First-principles data

We ran optB86b-vdW on CoNiAl2 (P4/mmm) (remark: doubtful: it includes the strain energy of another functional's geometry) and found that its enthalpy of formation is -0.6 eV/atom.

We ran MACE-MPA-0+D3(BJ) (machine-learned potential) on K2LaScTe4 (C2/m) (remark: without LO-TO splitting) and found that its top zone-centre optical mode is 191 1/cm.

When Cu2AgSn (Fm-3m) is calculated with DFT (LDA), the N(E) within ~0.2 eV of EF is 0.220 states/eV per atom and the average electron speed at the Fermi level is 11.99 10⁵ m/s.

We ran PBE+D3(BJ) on monoclinic ordered Sn0.5Si0.5O2 (C2) (biaxial ε∥ = +1.2%, (010) plane) and found that its cell volume per atom is 16 Å^3/atom.

We ran DFT (PBE) on rhombohedral CoNi2WO6 (R3) (8 GPa) and found that its change in cell volume is -4.474 %.

When Rb2ScTa2O8 (P4/mmm) is calculated with DFT (r2SCAN), the N(E) within ~0.4 eV of EF is 0.363 states/eV per atom.

We ran DFT (PBEsol) on AuSbAsCl (R3m) and found that its N(E) within ~0.2 eV of EF is 0.653 states/eV per atom and its average electron speed at the Fermi level is 4.904 10⁵ m/s.

We ran DFT (PBE) on orthorhombic V2CrB (Pnma) and found that its net magnetization is 0.0 μ_B/atom.

When tetragonal BaCa2Sn3O9 (P4/mmm) is calculated with vdW-DF-cx, the electron effective mass is 0.19 m_e.

When wurtzite ZnS (P63mc) is calculated with hybrid DFT (HSE06), the calculated minimum direct band gap is 3.540 eV. In the lab, ZnS (P63mc) shows a band gap of 3.91 eV (2H, 2 K, gap at Gamma).

When tetragonal Ga5N2P2As (I-4m2) is calculated with MACE-MPA-0 (machine-learned potential), the lowest q = 0 optical phonon frequency ν_opt (minus sign if imaginary) is 54.91 1/cm.

When orthorhombic TaSbO5 (Pmmm) is calculated with DFT (LDA) (remark: doubtful: it includes the strain energy of another functional's geometry), the enthalpy of formation is -2.3 eV/atom.

When triclinic KIO3 (P1) is calculated with PBE+D3, the cell volume per atom is 18 Å^3/atom. Measurements on it find a volume of 17.78 Å³/atom (diffraction).

When orthorhombic SrNiOTe (Cmcm) is calculated with DFT (PBEsol), the unit-cell parameter a is 4.447 Å, the b is 19.22 Å, the cell length c is 3.862 Å, the density ρ is 5.834 g/cm^3, the average distance from each atom to its closest neighbor is 2.223 Å and the minimum first-shell distance around Sr is 2.573 Å.

When orthorhombic Ba2YInTe5 (Cmc2_1) is calculated with DFT (PBE), the unit-cell parameter a is 4.581 Å, the b is 20.57 Å, the cell length c is 14.27 Å, the density ρ is 5.516 g/cm^3 and the average distance from each atom to its closest neighbor is 3.042 Å. In the lab, it shows a = 4.514, b = 20.087, c = 14.093 Å (153 K, X-ray diffraction, on the paper's own axes).

When orthorhombic TaTi2IrO8 (Pmmm) is calculated with SCAN (remark: doubtful: it includes the strain energy of another functional's geometry), the enthalpy of formation is -2.7 eV/atom.

We ran DFT (PBEsol) on monoclinic NiPdIn2 (C2/m) and found that its enthalpy of formation is -0.3 eV/atom.

We ran PET-MAD-S 1.6 (machine-learned potential) on tetragonal ordered Hg0.2Zn0.8S (I-4m2) and found that its lowest q = 0 optical phonon frequency ν_opt (minus sign if imaginary) is 24.92 1/cm.

When orthorhombic In3GaP3As (Amm2) is calculated with vdW-DF-cx (remark: doubtful: it includes the strain energy of another functional's geometry), the enthalpy of formation is -0.2 eV/atom.

We ran RPBE on hexagonal TiNbAlC (P-6m2) (under uniaxial strain of +2% in the [0001] direction) and found that its N(E) within ~0.2 eV of EF is 0.344 states/eV per atom.

We ran PBE+U on BaAgVF7 (C2) and found that its enthalpy of formation is -3.0 eV/atom.

When rutile TiO2 (P4_2/mnm) (biaxial ε∥ = +1.5%, (001) plane) is calculated with B3LYP, the calculated minimum direct band gap is 3.651 eV. In experiments on unstrained TiO2 (rutile, P42/mnm), the smallest direct gap is 3.2 eV.

We ran SCAN on tetragonal Sr2TiPbO6 (P4/mmm) and found that its electron effective mass is 0.22 m_e.

When BaSrZr2O6 (Amm2) is calculated with DFT (PBE), the calculated minimum direct band gap is 3.566 eV.

We ran MACE-MPA-0 (machine-learned potential) on rhombohedral LiBiO3 (R3c) and found that its cell volume per atom is 12 Å^3/atom.

When cubic B4PN3 (P-43m) is calculated with PBE0, the calculated VBM–CBM gap is 3.6 eV.

When rhombohedral CuZnGe2O6 (R3) is calculated with MACE-MPA-0 (machine-learned potential), the Hill shear modulus is 74.62 GPa, the Young's modulus (Voigt–Reuss–Hill average) is 197.1 GPa, the elastic stiffness constant C11 is 323.7 GPa, the elastic stiffness constant C12 is 158.9 GPa, the elastic stiffness constant C13 is 108.3 GPa and the elastic stiffness constant C33 is 267.3 GPa.

When an ultrathin sheet of GeSnSSe3 is calculated with DFT (PBEsol), the average distance from each atom to its closest neighbor is 2.536 Å, the height difference Δz between the highest and lowest atoms is 3.156 Å, the unit-cell parameter a is 3.644 Å, the b is 6.320 Å and the ⟨d⟩ from the Ge site to its 6 NNs is 2.537 Å.

We ran HSE06@PBE on trigonal LaLuO3 (P3m1) (biaxial ε∥ = -1.2%, (0001) plane) and found that its calculated minimum direct band gap is 6.162 eV. In experiments on unstrained LaLuO3 (perovskite, Pnma), the optical gap is 5.6 eV.

When tetragonal Pb2FeTaO6 (P4/mmm) (+5.4% [110]/[001] shear strain) is calculated with DFT (LDA) (remark: not the ground state), the calculated VBM–CBM gap is 0.0 eV.

We ran DFT (PBEsol) on monoclinic Ta2W3VC6 (Cm) and found that its cell volume per atom is 10 Å^3/atom.

When monoclinic Pt2PdNiSi4 (Pm) (biaxial ε∥ = -1%, (001) plane) is calculated with PET-OMat-S (machine-learned potential), the ΔE vs. the undeformed cell is 2.026 meV/atom and the mean in-plane normal stress in the tension-positive convention is -2.291 GPa.